rhombohedral antimony (No. 166) by LDA -> cell volume per atom 29.7 Å^3/atom; vs measured: volume 30.21 Å³/atom (299 K, diffraction)
MoReSe4 (P-6m2) by PBE+D3(BJ) -> cell volume per atom 19.3 Å^3/atom